Calculated properties

HfSn4Se10 in C2/m, Sb substituting for Se (site 4 of 5), 1 in 20 by SG4 (remark: doubtful: it includes the strain energy of another functional's geometry) → energy of substitution 1.36 eV
Co$_3$Ta in #194 by r²SCAN → volume 11.7 Å³ per atom; vs experimental value: Co3Ta (Pm-3m): volume = 12.36 Å³/atom (diffraction)